Simulation summary

GeSi2 [Imm2] was studied in r²SCANh, where its theoretical direct band gap equals 1.754 eV. ScBa2NbO6 [P4/mmm] was studied in B3LYP, where its theoretical direct band gap equals 2.238 eV. CuPt-ordered GaAlAs2 [R3m] (at a pressure of 1.5 GPa) was studied in PBE0@PBE, where its theoretical direct band gap equals 2.377 eV. SnGe4S2Se3 [R3m] (+2% (10-10) biaxial strain, out-of-plane dimension fixed) was studied in PBE, where its theoretical direct band gap equals 0.524 eV. Mg2PBr [P3m1] (under biaxial strain of -2.4% in the (0001) plane) was studied in HSE06@PBE, where its theoretical direct band gap equals 2.442 eV. Within PBEsol, OsSbSe [P21/c] (under biaxial strain of +0.8% in the (001) plane) is found to have a theoretical direct band gap of 1.271 eV. Rb6PbO5 [I4mm] was studied in PBE0@PBE, where its theoretical direct band gap equals 3.167 eV. SnGeSi4 [Imm2] (under biaxial strain of -1.5% in the (001) plane) was studied in LDA, where its theoretical direct band gap equals 0.262 eV. Ba2WTeO8 [I-4] was studied in HSE06@PBE, where its theoretical direct band gap equals 5.003 eV. AlBN2 [P3m1] was studied in HSE06, where its theoretical direct band gap equals 6.482 eV. wurtzite CdS (under biaxial strain of +2.4% in the (11-20) plane) was studied in HSE06@PBE, where its theoretical direct band gap equals 1.898 eV. Experimentally, unstrained CdS (greenockite, P63mc) has a band gap of 2.4 eV. Within HSE06, GeSi5 [P2/m] is found to have a theoretical direct band gap of 1.281 eV. CdSn2GeO4 [Cm] (using the MgSn2GeO4 cell parameters) was studied in r²SCAN, where its theoretical direct band gap equals 0.930 eV. KScTi2O6 [Amm2] (using the KScZr2O6 cell parameters) was studied in PBE, where its theoretical direct band gap equals 2.779 eV. Within PBE0, Sc2PbHfO6 [R-3] (at a pressure of 3 GPa) is found to have a theoretical direct band gap of 5.130 eV. HfSn3O8 [C2/m] (using the HfTi3O8 cell parameters) was studied in PBE, where its theoretical direct band gap equals 3.142 eV. Within HSE06, In4GaAlP6 [Cm] (-1.5% strain applied along the [100] axis) is found to have a theoretical direct band gap of 1.945 eV. K4SbTaO6 [P3] was studied in PBE, where its theoretical direct band gap equals 3.127 eV. Within PBE0, 6H-SiC [P63mc] (initially P63mc) is found to have a theoretical direct band gap of 4.908 eV. Experiment gives SiC (cubic, F-43m) a smallest direct gap of 6.0 eV (300 K). Within PBEsol, NaGe3P3 [Pmc21] (-3% (001) biaxial strain, out-of-plane dimension fixed) is found to have a theoretical direct band gap of 1.553 eV. A freestanding sheet of Cd2SSe was studied in PBE0@PBE, where its theoretical direct band gap equals 3.355 eV. In3GaTeSe3 [P3m1] (under biaxial strain of +2.4% in the (0001) plane) was studied in HSE06@PBE (remark: doubtful: the gap is so narrow that the bands may be crossed or inverted), where its theoretical direct band gap equals 0.076 eV. Within HSE06@PBE, CdZnSe2 [P-4m2] is found to have a theoretical direct band gap of 1.705 eV. Measurements on CdZnSe2 (alloy, F-43m) find a band gap of 2.1 eV (experimental value quoted from Adachi's 2009 compilation). Al3AsSb2 [P3m1] was studied in PBE0@PBE, where its theoretical direct band gap equals 1.735 eV.